GGA-PBE gives rhombohedral GeSiCSn (space group R3m) a DOS near E$_F$ (about ±0.2 eV) of 0.036 states/eV per atom.
EAM (force field) gives the (0001) surface of Mg3Au (space group P-3c1) (4.3 Å film) a surface energy per unit area of 0.48 J/m^2.
r²SCAN predicts that monoclinic Ta$_4$NbC$_5$ (space group C2/m) has a DOS near E$_F$ (about ±0.4 eV) of 0.310 states/eV per atom.
GGA-PBE predicts that cubic Li$_4$ZnCdCl$_8$ (space group F-43m) has a transverse acoustic velocity v$_T$ in polycrystalline form of 2.047 km/s and a Debye temperature from elastic constants of 246.4 K.
GGA-PBEsol predicts that the (010) face of orthorhombic GeZrO$_4$ (space group Cmmm) (6.7 Å thick film) has a surface energy per unit area of 0.90 J/m^2.
GGA-PBEsol gives tetragonal hafnium titanate (HfTiO$_4$) (space group I-4m2) an atomic volume of 12.6 A^3/atom.
SevenNet-l3i5+D3(BJ) (machine-learned potential) gives hexagonal lanthanum oxide an atomic volume of 16.2 A^3/atom. Experimentally, La2O3 (Ia-3) has a volume of 18.62 Å³/atom (diffraction).
revPBE gives rhombohedral TiRuO$_3$ (space group R3c) a hole conductivity effective mass (directional harmonic mean) of 1.002 m₀.
LDA predicts that CoAuAl3 (space group P3m1) has an atomic volume of 14.7 A^3/atom.
PW91 gives SnGe4STe4 (space group Cm) a calculated largest E$_g$ near the Fermi energy of 0.605 eV and a calculated HOMO-LUMO energy gap ΔE$_{HL}$ of 0.605 eV.
GGA-PBE gives the (11-20) face of trigonal TlGaPAs (space group P3m1) (10.2 Å thick film) a calculated energy gap of 0.65 eV.
GGA-PBE gives monoclinic MgCd$_2$Zn$_3$O$_6$ (space group C2) an average electron effective mass of 0.13 m₀.
PBE+D3(BJ) gives 2H-WSSe (space group P63mc) an average electron effective mass of 0.47 m₀.
rev-vdW-DF2 gives trigonal Sc$_2$Ge$_2$S$_5$ (space group P-3m1) an a-axis lattice constant of 3.761 Å and a lattice constant c of 15.19 Å.
GGA-PBE gives the neutral W vacancy in tetragonal WGeSi (space group I4mm) (27 atoms per supercell, pure elements as reference) (remark: doubtful: it includes the strain energy of another functional's geometry) an E$_f$ of 2.02 eV.
GGA-PBE predicts that the (110) face of zinc blende indium phosphide (10.5 Å thick film) has an ionization potential (IP) of 5.19 eV. In experiments on it, the ionisation energy is 5.85 eV ((110) face, photoemission).
r²SCAN gives a N-on-O substitution in alpha-boron suboxide (25% N doping) a total spin magnetic moment of the cell of 0.999 Bohr magnetons and a highest spin moment of any atom of 0.408 Bohr magnetons.
PBE+D3 gives the (100) face of epsilon-Ag$_3$Sn (space group Pmmn) (9.6 Å thick film) (remark: doubtful: it includes the strain energy of another functional's geometry) a surface energy per unit area of 1.00 J/m^2.
GGA-PBEsol predicts that a substitutional In impurity in hcp thallium (on 1 of 36 sublattice sites) has an a-axis lattice constant of 3.479 Å, a lattice constant c of 5.470 Å, an average distance from the dopant site to its 12 nearest neighbors of 3.417 Å and a relative variation of the volume per atom of -0.219 %.
r²SCAN predicts that the (001) face of FeB-type titanium monosilicide (space group Pnma) (19.9 Å thick film) (remark: doubtful: it includes the strain energy of another functional's geometry) has a surface energy per unit area of 2.58 J/m^2.
LDA gives a (111) film of Ta (about 10 Å thick, with Fe for the outermost Ta) a DOS near E$_F$ (about ±0.2 eV) of 1.436 states/eV per atom, a spin polarisation in the vicinity of the Fermi level of 4.23 % and a highest spin moment of any atom of 1.335 Bohr magnetons.
GGA-PBE gives the neutral O vacancy (3-fold site) in orthorhombic titanium dioxide (TiO$_2$) (space group Pnma) (24-atom supercell) an average outward displacement of the defect's nearest neighbors of 0.006 Å and a largest displacement magnitude among host-lattice atoms of 0.323 Å.
rev-vdW-DF2 gives N substituting for O (site 6 of 6) in WMoO6 (space group P21/m) (8.33% N) an a-axis lattice constant of 3.875 Å, a cell length b of 3.745 Å, a lattice constant c of 14.18 Å, an average distance from the dopant site to its 2 nearest neighbors of 1.962 Å and a relative variation of the volume per atom of 0.854 %.
LDA gives a (010) film of platinum silicide (PtSi) (~7 Å thick, outermost Pt replaced by Pd) a WF of 4.90 eV.
MACE-MPA-0 (machine-learned potential) predicts that a Zr-on-In substitution (site 3 of 3) in rhombohedral In$_3$GaO$_6$ (space group R3) (on 1 of 12 sublattice sites) has an energy of substitution of -4.50 eV.
LDA gives a Zr-on-Ti substitution (site 2 of 2) in orthorhombic HfTi$_3$Si$_8$ (space group C222) (on 1 of 6 sublattice sites) an a-axis lattice constant of 8.278 Å, a cell length b of 8.601 Å, a lattice constant c of 4.828 Å, an average distance from the dopant site to its 10 nearest neighbors of 2.748 Å and a relative variation of the volume per atom of 2.155 %.
GGA-PBEsol gives ZrO2 (space group P42/nmc) an atomic volume of 11.1 A^3/atom. Experimentally, ZrO2 (P42/nmc) has a volume of 11.16 Å³/atom (diffraction).
GGA-PBEsol predicts that the (0001) face of dhcp aluminum (16.4 Å thick film) has a DOS near E$_F$ (about ±0.2 eV) of 0.472 states/eV per atom.
r²SCAN gives the (11-20) face of rhombohedral In$_3$Al$_2$P$_2$As$_3$ (space group R3m) (8.3 Å thick film) an ionization potential (IP) of 5.51 eV.
r²SCAN predicts that the (10-10) surface of NbMo2 (space group P-3m1) (7.7 Å film) has a WF of 4.01 eV.
GGA-PBE gives InGaS3 (space group Cm) an average electron effective mass of 0.16 m₀.
PW91 gives the (11-20) surface of hexagonal LiO (space group P63/mmc) (6.3 Å film) an electron affinity of 2.22 eV.